When a 2D sheet of 3R-tungsten disulphide (R3m) (2 monolayers) is calculated with PET-OMat-S+D3(BJ) (machine-learned potential), the cleavage energy is 0.6 J/m2.
We ran PBEsol on Cu2Al3(10-11) surface (P-3m1) (slab thickness = 8.8 Å) and found that its E_vac − E_F is 4.3 eV.
When a neutral Cd_i center in ordered Cd0.5Zn0.5Se (R3m) (28-site supercell) is calculated with PBE, the theoretical largest energy gap near the Fermi level is 0.674 eV and the theoretical E_LUMO − E_HOMO is 0.674 eV. Measurements on undoped Cd0.5Zn0.5Se (alloy, F-43m) find a band gap of 2.1 eV (experimental value quoted from Adachi's 2009 compilation).
We ran PBEsol on AgInTe2 (R-3m) and found that its average volume per atom is 26 Å³ per atom. As measured, AgInTe2 (I-42d) has a volume of 33.02 Å³/atom (diffraction).
We ran LDA on a Bi_Te center (site 2 of 2) in ordered ZnS0.5Te0.5 (P3m1) (1 in every 8 substituted) (remark: doubtful: the moment doesn't fit the electron count, so bands are partly filled on this k-mesh) and found that its M_tot per cell is 0.566 μ_B and its largest local magnetic moment (spin contribution) is 0.246 μ_B.
We ran PBE on La2Ni2In(101) surface (P4/mbm) (slab thickness = 3.5 Å) and found that its γ_surf is 1.0 J/m2.
We ran PBEsol on a Sn_In center (next to 4 Sb) in In3PSb2 (P3m1) (1 in every 12 substituted) and found that its energy of substitution is 0.5 eV.
We ran r2SCAN on the (110) surface of Ru2Co3Si5 (P4/mmm) (8.1 Å film) and found that its N(E) within ~0.2 eV of E_F is 0.456 states/eV per atom.